Calculated properties

rev-vdW-DF2 run on Ga3InS4 (space group P3m1) finished: calculated widest gap near the Fermi level = 1.174 eV, calculated gap between filled and empty levels = 1.174 eV
r2SCAN run on Sc2Al (space group P63/mmc), (10-10) surface, 12.6 Å film finished: surface energy = 1.51 J/m²
SevenNet-0 (machine-learned potential) run on (1 0 0) Sn2Ag2Sr surface (space group I4/mmm), 4.6 Å thick finished: surface energy = 0.53 J/m²
PBEsol run on CaMn2P2 (space group P-3m1), (11-20) surface, 5.6 Å film finished: surface energy = 1.37 J/m²
PBEsol run on (0 0 1) MoW2Si6 surface (space group C222), 6.6 Å thick finished: surface energy = 2.33 J/m²
r2SCAN run on (11-20) VTaC surface (space group P3m1), 6.1 Å thick (remark: doubtful: it includes the strain energy of another functional's geometry) finished: surface energy = 3.58 J/m²
PBEsol run on CuO (space group P63mc) finished: volume = 11.0 Å³ per atom [observed: CuO (C2/c): volume = 9.85 Å³/atom (diffraction)]
PBEsol run on (1 0 0) In3P2Sb surface (space group Imm2), 8.7 Å thick finished: ionization potential = 5.00 eV
r2SCAN+rVV10 run on AgScGe, thin film exposing the (10-10) face, ~8 Å thick, indexed on the ordered crystal's axes, outermost Ag replaced by Au finished: work function = 4.13 eV
PBE+D3 run on CdLi2Cl4 (space group Fd-3m) finished: mean electron effective mass = 0.41 electron masses
PBE0@PBE run on (0 0 1) rock-salt AgCl surface (space group Fm-3m), 14.0 Å thick finished: calculated smallest direct gap = 4.620 eV [observed: bulk AgCl (Fm-3m): smallest direct gap = 5.15 eV]
PBE run on Pt2Bi3Sb (space group R-3), Al substituting for Sb, 1 in 4 (remark: doubtful: it includes the strain energy of another functional's geometry) finished: substitution energy = 0.52 eV
Stillinger-Weber (force field) run on CdZn3S2Se2 (space group Fmm2) finished: shear modulus (Hill average) = 35.86 GPa, Young's modulus (Hill average) = 93.11 GPa, highest zone-centre vibration of the computed cell = 435.6 cm⁻¹, energy of mixing from Cd2SSe and Zn2SSe in the P-4m2 structure = 8.280 meV/atom
r2SCAN run on (10-10) Cd2SSe surface (space group P63mc), 3.7 Å thick finished: electron affinity = 3.76 eV
PBEsol run on SiTe2, neutral Si-on-Te antisite in a sheet, 36-atom cell finished: work function = 4.92 eV
PET-MAD-S 1.6 (machine-learned potential) run on (1 0 0) GeSi5 surface (space group Imm2), 5.8 Å thick hydrogen-passivated film finished: surface energy relative to the bulk and H2 molecules = 0.269 J/m²
PBE run on (11-20) hexagonal CoMnGe surface (space group P63/mmc), 8.2 Å thick finished: work function = 4.63 eV
PBE run on (1 0 0) SnSi2 surface (space group C2/m), 18.5 Å thick hydrogen-passivated film finished: distance between the film's outermost nuclei other than H = 16.29 Å, shortest distance between two atoms other than H = 2.353 Å
PBEsol run on Li2ScBiS4 (space group C2/m), (010) surface, 7.6 Å film finished: surface energy = 0.60 J/m²
MACE-MPA-0 (machine-learned potential) run on c-In2O3, neutral vacancy on the O sublattice (V_{O}), 40-atom supercell, In-rich conditions finished: formation energy = 1.11 eV
PET-OMat-S (machine-learned potential) run on (1 1 0) B2 AlNi surface (space group Pm-3m), 8.1 Å thick finished: surface energy = 1.55 J/m²
HSE06 run on (0 0 1) TaCuS3 surface (space group Pnma), 11.7 Å thick finished: calculated band gap = 1.21 eV [observed: TaCuS3 (Pnma): optical gap = 1.0 eV (roughly, at an unstated temperature, by diffuse reflectance, on a powder)]
PET-OMAD-S+D3(BJ) (machine-learned potential) run on (0 1 0) CdSb surface (space group Pbca), 4.1 Å thick finished: surface energy = 0.62 J/m²
HSE06 run on MoWS2Se2 (space group P-6m2), neutral vacancy on the Mo sublattice (V_{Mo}), simulation box of 24 atoms (remark: doubtful: the moment doesn't fit the electron count, so bands are partly filled on this k-mesh) finished: calculated gap between filled and empty levels = 0.000 eV, net spin moment of the cell = 1.5 μB, largest spin moment on one atom = 0.181 μB